potassium lithium oxide (K3LiO2) [Pn-3m]; PBEsol; volume 19.0 Å³ per atom
GeBiSbSe4 [I-4m2]; PW91; volume 28.6 Å³ per atom
cadmium(II) telluride; PBE; volume 36.2 Å³ per atom [expt.: volume 34.01 Å³/atom (diffraction)]
Hf5TiC2N4 [P-3m1]; PBE; volume 11.8 Å³ per atom
gold; optB86b-vdW; volume 17.5 Å³ per atom [expt.: volume 16.88 Å³/atom (293 K, diffraction)]
lanthanum zirconium oxide (La4Zr3O12) [R-3], -0.5% (0001) biaxial strain; MACE-MPA-0 (machine-learned potential); volume 14.1 Å³ per atom
iron cobalt aluminum arsenide (FeCoAl2As2) [R-3m], +2% (11-20) biaxial strain; PBE; volume 15.3 Å³ per atom
GeSi2O6 [C2]; PBEsol; volume 13.1 Å³ per atom